Calculated properties

Task: estimate the DFT-PBE result for ScLu2AlO6 (R3, rhombohedral) (remark: doubtful).
Answer: hole effective mass m_h* harmonically averaged over directions 2.977 mₑ

Task: estimate the revPBE result for Ca2CoAg (P4/mmm, tetragonal) (+2% biaxial strain in the (001) plane).
Answer: net magnetic moment μ 0.23 Bohr magnetons per atom

Q: What does rev-vdW-DF2 give for ordered Ge0.5Sn0.5C (P-6m2, hexagonal)?
A: The formation energy per atom is 1.20 eV per atom.

Q: What does DFT (LDA) give for PbHgSe2 (P-6m2, hexagonal)?
A: The average volume per atom is 32.0 Å³/atom.

Q: What does WC give for Cu2Sc3GaO8 (R-3m, rhombohedral)?
A: The net magnetic moment μ is 0.13 Bohr magnetons per atom.

Q: What does GFN1-xTB (tight binding) give for Ge5Si2C3 (R3m, rhombohedral)?
A: The N(E) within ~0.2 eV of E_F is 0.124 states/eV per atom.

Q: What does DFT-PBEsol give for beta-silicon nitride (-0.5% uniaxial strain along [0001])?
A: The mean strain normal to the load axis is 0.096 %.

Q: What does DFT-PBE give for Hg2Bi (P6/mmm) (remark: doubtful)?
A: The N(E) within ~0.2 eV of E_F is 0.483 states/eV per atom.

Q: What does PBE+D3(BJ) give for CdAl2SiO6 (P-3m1, trigonal)?
A: The formation energy per atom is -2.25 eV per atom.

Task: estimate the DFT-HSE06 result for Y2ZnSe4 (P3m1, trigonal) (at 1.5 GPa).
Answer: theoretical smallest direct gap 1.268 eV

Task: estimate the PBE+D4 result for HgAlInTe2Se2 (C2, monoclinic).
Answer: electron effective mass 0.12 mₑ

Task: estimate the DFT-PBEsol result for CuAu-type PtNi (at 4 GPa).
Answer: volumetric strain -1.470 %

Task: estimate the PBE0 result for Sr2PbMnO6 (P-3m1, trigonal) (remark: not the ground state).
Answer: theoretical band gap 3.27 eV

Q: What does mBJ give for anhydrite (calcium sulfate) (Cmcm, orthorhombic) (+1.6% uniaxial strain along [100])?
A: The electron effective mass is 2.75 mₑ.

Task: estimate the GW (G0W0 from PBE) result for HfSiO4 (Cmmm) (at 4.5 GPa).
Answer: theoretical smallest direct gap 3.806 eV

Task: estimate the DFT-PBEsol result for TiWSi (P3m1, trigonal).
Answer: mass density 9.205 g/cm³, mean nearest-neighbour distance 2.567 Å, lattice constant a 3.057 Å, unit-cell parameter c 5.791 Å and average distance from the Si site to its 6 nearest neighbors 2.587 Å

Q: What does PET-OMAD-S (machine-learned potential) give for InGa2N2Sb (P3m1, trigonal)?
A: The bulk modulus K is 83 GPa.

Q: What does DFT-r2SCAN give for FeCoNi (P3m1, trigonal) (on the lattice of FeCoPd)?
A: The net magnetic moment μ is 1.85 Bohr magnetons per atom.
In experiments on unstrained Fe0.333Co0.333Ni0.333 (alloy, Fm-3m), the saturation moment per atom is 1.702 μB (5 K, SQUID magnetometry).

Task: estimate the revPBE result for Co (Im-3m).
Answer: net magnetic moment μ 1.77 Bohr magnetons per atom
Experiment gives it a saturation moment per atom of 1.41 μB (bcc).

Q: What does PET-OMat-S (machine-learned potential) give for wurtzite CdS (P63mc) (-0.8% biaxial strain in the (0001) plane)?
A: The average volume per atom is 25.9 Å³/atom.
As measured, unstrained CdS (P63mc) has a volume of 25.12 Å³/atom (diffraction).

Task: estimate the AM05 result for CoNiB2 (Pmn21, orthorhombic).
Answer: N(E) within ~0.2 eV of E_F 0.453 states/eV per atom

Q: What does PBE0 give for In6As5Sb (P3m1, trigonal)?
A: The theoretical band gap is 0.56 eV.

Q: What does vdW-DF-cx+U give for Gd2Au2GaP (P-6m2, hexagonal)?
A: The total DOS at the Fermi energy is 0.538 states/eV per atom, the spin polarisation in the vicinity of the Fermi level is 44.68 % and the maximum atom-resolved spin moment is 6.932 Bohr magnetons.

Q: What does DFT-PBEsol give for PdPb2 (I4/mcm, tetragonal) (at 2 GPa)?
A: The volumetric strain is -2.305 %.

Q: What does DFT-PBEsol give for Cr3PtSeTe3 (P3m1)?
A: The net magnetic moment μ is 1.21 Bohr magnetons per atom.

Q: What does Stillinger-Weber (force field) give for ordered Hg0.5Zn0.5S0.75Se0.25 (P3m1, trigonal) (remark: without LO-TO splitting)?
A: The maximum zone-center phonon frequency (no LO-TO splitting) is 447 cm-1.

Q: What does DFT (LDA) give for Mn6GaBi (P-6m2, hexagonal)?
A: The theoretical band gap is 0.00 eV.

Task: estimate the DFT-PBEsol result for PbCdS2 (P3m1, trigonal) (at 2 GPa).
Answer: average volume per atom 27.9 Å³/atom

Q: What does DFT-PBEsol give for GaBi (F-43m) (on the lattice of GaSb) (remark: doubtful)?
A: The N(E) within ~0.2 eV of E_F is 0.068 states/eV per atom.

Q: What does DFT-PBE give for GeSiCSn (Cm, monoclinic) (-3% biaxial strain in the (001) plane)?
A: The average volume per atom is 18.1 Å³/atom.

Task: estimate the PET-OMat-S (machine-learned potential) result for CsB2C6 (Amm2).
Answer: average volume per atom 15.9 Å³/atom

Task: estimate the DFT-HSE06 result for BaPbZr2O6 (Pmm2, orthorhombic) (+1.5% biaxial strain in the (100) plane).
Answer: theoretical band gap 4.89 eV